First-principles data

Task: estimate the DD-r²SCANH result for cubic ZnO2 (biaxial ε_∥ = -4.5%, (001) plane).
Answer: computed band gap 5.66 eV
Experiment gives ZnO2 (Pa-3) a band gap of 4.6 eV (nanostructure, optical absorption).